Simulation summary

formula	space group	case	experimental value	functional	result
Ga4SeS3	Pm	-	-	GGA-PBEsol	formation energy -0.56 eV/atom
beta-zinc pyrovanadate	C2/m	under uniaxial strain of -3.6% in the [100] direction	unstrained Zn2V2O7 (C2/m): volume 12.71 Å³/atom (diffraction)	DFT-LDA	volume 11.5 Å³/atom